First-principles data

Q: What does PBE+U give for Co2ZnNb2O8 (cobalt zinc niobium oxide) [C2/c, monoclinic]?
A: The volume per atom is 12.9 A^3/atom.

Task: estimate the GGA-PBE result for Ta2Ga3 intermetallic [P4/m, tetragonal].
Answer: volume per atom 16.5 A^3/atom

Task: estimate the r²SCAN result for TiPt4Al [F-43m].
Answer: volume per atom 16.5 A^3/atom

Task: estimate the vdW-DF-cx result for MgCdSnGeO6 [R3] (-1.5% biaxial strain in the (0001) plane).
Answer: volume per atom 11.2 A^3/atom

Task: estimate the GGA-PBE result for BaMnSb2 (barium manganese antimonide) [I4/mmm, tetragonal] (remark: not the ground state).
Answer: volume per atom 30.9 A^3/atom
Experiment gives it a volume of 31.22 Å³/atom (diffraction).

Task: estimate the GGA-PBE result for ordered Sn0.375Si0.125Ge0.5 [P3m1, trigonal].
Answer: volume per atom 27.9 A^3/atom

Q: What does GGA-PBEsol give for ordered Mg0.125Zn0.875S0.75Se0.25 [P3m1, trigonal] (biaxially strained by -3% in the (0001) plane)?
A: The volume per atom is 19.6 A^3/atom.

Q: What does PET-MAD-S 1.6 (machine-learned potential) give for GeSi2N4 [P21/m, monoclinic]?
A: The volume per atom is 11.0 A^3/atom.

Q: What does DFT-LDA give for Ti2InN MAX phase?
A: The volume per atom is 13.7 A^3/atom.

Q: What does GGA-PBEsol give for hexagonal close-packed nickel (under an applied pressure of 4.5 GPa)?
A: The volume per atom is 10.2 A^3/atom.
As measured, Ni (Fm-3m) at ambient pressure has a volume of 10.94 Å³/atom (293 K, diffraction).

Task: estimate the RPBE result for ordered Ga0.875In0.125P [P3m1, trigonal].
Answer: volume per atom 22.4 A^3/atom

Task: estimate the SevenNet-l3i5 (machine-learned potential) result for ordered Rb1.5K1.5AuO [P-4m2, tetragonal] (ε_[110] = -1.2%, uniaxial).
Answer: volume per atom 32.6 A^3/atom

Q: What does SevenNet-0 (machine-learned potential) give for PtPdNi2Si4 (platinum palladium nickel silicide) [Pm, monoclinic]?
A: The volume per atom is 13.8 A^3/atom.

Q: What does r2SCAN+rVV10 give for TiAl [P-3m1]?
A: The volume per atom is 16.6 A^3/atom.

Q: What does r²SCAN give for Ti2NbN3 (titanium niobium nitride) [Pmmm, orthorhombic]?
A: The volume per atom is 10.0 A^3/atom.

Task: estimate the r²SCAN result for Na2PtO2 (sodium platinum oxide) [Immm, orthorhombic].
Answer: volume per atom 13.5 A^3/atom
Experimentally, it has a volume of 13.71 Å³/atom (diffraction).